At the self-consistent phonons (a learned potential corrected by PBEsol, on DFT's structure as the potential relaxed it when warm) level, KBiF4 (R-3m) (temperature: 300) shows a lowest static frequency in the superlattice at 300 K by SCPH in a potential corrected to PBEsol of 29 cm⁻¹, a static frequency of the softest mode that doubles the cell at 300 K by SCPH in a potential corrected to PBEsol of 29 cm⁻¹, a static frequency of the lowest optical mode at Γ at 300 K by SCPH in a potential corrected to PBEsol of 68 cm⁻¹, a static frequency of the lowest optical mode at Γ, if it's polar, at 300 K by SCPH in a potential corrected to PBEsol of 68 cm⁻¹, an anharmonicity σ at 300 K by SCPH as relaxed by a learned potential corrected to PBEsol of 0.37 and a volume at 300 K by SCPH in a potential corrected to PBEsol of 17.56 Å³ per atom.

At the self-consistent phonons (a learned potential corrected by PBEsol, on DFT's structure as the potential relaxed it when warm) level, CaAgBr3 (R-3c) (temperature: 300) shows a lowest static frequency in the superlattice at 300 K by SCPH in a potential corrected to PBEsol of -10 cm⁻¹, a static frequency of the softest mode that doubles the cell at 300 K by SCPH in a potential corrected to PBEsol of -9 cm⁻¹, a static frequency of the lowest optical mode at Γ at 300 K by SCPH in a potential corrected to PBEsol of -10 cm⁻¹, an anharmonicity σ at 300 K by SCPH as relaxed by a learned potential corrected to PBEsol of 0.52 and a volume at 300 K by SCPH in a potential corrected to PBEsol of 30.10 Å³ per atom.

According to self-consistent phonons (a learned potential corrected by PBEsol, on DFT's structure as the potential relaxed it when warm), ordered Sr0.5Ca0.5AgI3 (R-3) (temperature: 300) has a lowest static frequency in the superlattice at 300 K by SCPH in a potential corrected to PBEsol of -6 cm⁻¹, a static frequency of the softest mode that doubles the cell at 300 K by SCPH in a potential corrected to PBEsol of -4 cm⁻¹, a static frequency of the lowest optical mode at Γ at 300 K by SCPH in a potential corrected to PBEsol of -6 cm⁻¹, an anharmonicity σ at 300 K by SCPH as relaxed by a learned potential corrected to PBEsol of 0.61, a volume at 300 K by SCPH in a potential corrected to PBEsol of 39.24 Å³ per atom and a vibrational free energy at 300 K by SCPH in a potential corrected to PBEsol of -100.0 meV per atom.

At the self-consistent phonons (a learned potential corrected by PBEsol, on DFT's structure as the potential relaxed it when warm) level, ThOS (P4/nmm) (temperature: 300) shows a lowest static frequency in the superlattice at 300 K by SCPH in a potential corrected to PBEsol of 47 cm⁻¹, a static frequency of the softest mode that doubles the cell at 300 K by SCPH in a potential corrected to PBEsol of 47 cm⁻¹, a static frequency of the lowest optical mode at Γ at 300 K by SCPH in a potential corrected to PBEsol of 93 cm⁻¹, an anharmonicity σ at 300 K by SCPH in a potential corrected to PBEsol of 0.20, a volume at 300 K by SCPH in a potential corrected to PBEsol of 17.45 Å³ per atom and a vibrational free energy at 300 K by SCPH in a potential corrected to PBEsol of 6.6 meV per atom. In experiments on it, the volume is 17.66 Å³/atom (diffraction).

At the self-consistent phonons (a learned potential corrected by PBEsol, on DFT's structure as the potential relaxed it when warm) level, NaHf2PS2 (P-3m1) (temperature: 300) shows a lowest static frequency in the superlattice at 300 K by SCPH in a potential corrected to PBEsol of 28 cm⁻¹, a static frequency of the softest mode that doubles the cell at 300 K by SCPH in a potential corrected to PBEsol of 28 cm⁻¹, a static frequency of the lowest optical mode at Γ at 300 K by SCPH in a potential corrected to PBEsol of 95 cm⁻¹, an anharmonicity σ at 300 K by SCPH in a potential corrected to PBEsol of 0.20, a volume at 300 K by SCPH in a potential corrected to PBEsol of 18.85 Å³ per atom and a vibrational free energy at 300 K by SCPH in a potential corrected to PBEsol of -7.2 meV per atom.

According to self-consistent phonons (a learned potential corrected by PBEsol, on DFT's structure as the potential relaxed it when warm), Ba2NCl (R-3m) (temperature: 300) has a lowest static frequency in the superlattice at 300 K by SCPH in a potential corrected to PBEsol of 27 cm⁻¹, a static frequency of the softest mode that doubles the cell at 300 K by SCPH in a potential corrected to PBEsol of 27 cm⁻¹, a static frequency of the lowest optical mode at Γ at 300 K by SCPH in a potential corrected to PBEsol of 60 cm⁻¹, an anharmonicity σ at 300 K by SCPH as relaxed by a learned potential corrected to PBEsol of 0.40, a volume at 300 K by SCPH in a potential corrected to PBEsol of 27.14 Å³ per atom and a vibrational free energy at 300 K by SCPH in a potential corrected to PBEsol of -44.1 meV per atom.

At the self-consistent phonons (a learned potential corrected by PBEsol, on DFT's structure as the potential relaxed it when warm) level, Pb2Sn (P-3m1) (temperature: 300) shows a lowest static frequency in the superlattice at 300 K by SCPH in a potential corrected to PBEsol of 12 cm⁻¹, a static frequency of the softest mode that doubles the cell at 300 K by SCPH in a potential corrected to PBEsol of 15 cm⁻¹, a static frequency of the lowest optical mode at Γ at 300 K by SCPH in a potential corrected to PBEsol of 23 cm⁻¹, an anharmonicity σ at 300 K by SCPH in a potential corrected to PBEsol of 0.41, a volume at 300 K by SCPH in a potential corrected to PBEsol of 29.54 Å³ per atom and a vibrational free energy at 300 K by SCPH in a potential corrected to PBEsol of -109.1 meV per atom.

At the self-consistent phonons (a learned potential corrected by PBEsol, on DFT's structure as the potential relaxed it when warm) level, La3Lu (I4/mmm) (temperature: 300) shows a lowest static frequency in the superlattice at 300 K by SCPH in a potential corrected to PBEsol of 15 cm⁻¹, a static frequency of the softest mode that doubles the cell at 300 K by SCPH in a potential corrected to PBEsol of 28 cm⁻¹, a static frequency of the lowest optical mode at Γ at 300 K by SCPH in a potential corrected to PBEsol of 63 cm⁻¹, an anharmonicity σ at 300 K by SCPH in a potential corrected to PBEsol of 0.25, a volume at 300 K by SCPH in a potential corrected to PBEsol of 32.69 Å³ per atom and a vibrational free energy at 300 K by SCPH in a potential corrected to PBEsol of -92.9 meV per atom.